DFT results

Task: estimate the PET-MAD-S 1.6 (machine-learned potential) result for stannite CZTSe.
Answer: E_f -0.5 eV per atom
As measured, Cu2ZnSnSe4 (I-4) has a formation enthalpy of -392 kJ/mol (calorimetry of direct synthesis from the elements).

Task: estimate the DFT-PBEsol result for CaY2SnN (P4/mmm).
Answer: density of states within about 0.2 eV of the Fermi energy 0.413 states/eV per atom, shear modulus (VRH average) 63.21 GPa, Hill-averaged Young's modulus 151.9 GPa, second-order elastic constant C11 187.1 GPa, second-order elastic constant C12 46.94 GPa and second-order elastic constant C13 38.34 GPa

Task: estimate the DFT (r2SCAN) result for KAlS2 (P-4m2).
Answer: E_f -1.3 eV per atom

Task: estimate the DFT (LDA) result for Cr6ZnSi (P4/mmm).
Answer: density of states within about 0.2 eV of the Fermi energy 0.924 states/eV per atom and highest spin moment of any atom 0.000 μB

Task: estimate the PET-MAD-S 1.6 (machine-learned potential) result for Mg4LaY (F-43m) (-3% biaxial strain in the (110) plane) (remark: without LO-TO splitting).
Answer: top zone-centre optical mode 339 cm⁻¹

Q: What does r2SCAN+SOC give for HfZrAg2Cu2Al2 (P-4m2) (on the lattice of HfZrPd2Cu2Al2)?
A: The density of states within about 0.2 eV of the Fermi energy is 0.313 states/eV per atom.

Task: estimate the DFT (r2SCAN) result for Zr2AuAs4 (P-4m2) (on the lattice of Zr2CuAs4).
Answer: lowest zone-center optical phonon frequency (negative if imaginary) 60.24 cm⁻¹

Task: estimate the DFT-PBEsol result for AlBr2I (Cmcm) (remark: without LO-TO splitting).
Answer: top zone-centre optical mode 320 cm⁻¹

Q: What does rVV10 give for Zr2SSe3 (P-3m1)?
A: The hole effective mass m_h* harmonically averaged over directions is 0.464 m0, the shear modulus (VRH average) is 22.71 GPa, the Hill-averaged Young's modulus is 56.25 GPa, the second-order elastic constant C11 is 111.7 GPa and the second-order elastic constant C12 is 24.45 GPa.

Task: estimate the optB88-vdW result for Nb5In (P4/mmm).
Answer: average volume per atom 19 A^3/atom

Task: estimate the rVV10 result for ScSbSe3 (P21/m) (+2% uniaxial strain along [100]).
Answer: strain energy per atom 2.172 meV atom⁻¹ and uniaxial stress (tension positive) 1.274 GPa

Task: estimate the DFT-PBEsol result for LiCuAl2Se4 (I-4).
Answer: average volume per atom 22 A^3/atom

Q: What does TPSS give for CaLaAg2 (Fm-3m)?
A: The density of states within about 0.2 eV of the Fermi energy is 0.771 states/eV per atom and the avg. Fermi velocity v_F is 4.346 10⁵ m/s.

Task: estimate the PET-OMAD-S (machine-learned potential) result for LiIrSe2 (R-3m) (+1.5% biaxial strain in the (11-20) plane).
Answer: average volume per atom 18 A^3/atom

Task: estimate the DFT (r2SCAN) result for VFeRhPt (Pmmm) (-0.5% uniaxial strain along [001]) (remark: doubtful).
Answer: longest Rh–neighbour distance in the first coordination sphere 2.717 Å and avg. transverse strain ε_T 0.165 %

Q: What does Stillinger-Weber (force field) give for CdHg3Te4 (Amm2)?
A: The ω_max(Γ) of the simulation cell is 211.8 cm⁻¹ and the energy relative to the composition-weighted average of CdTe and HgTe in their P42/mnm forms is -0.343 meV atom⁻¹.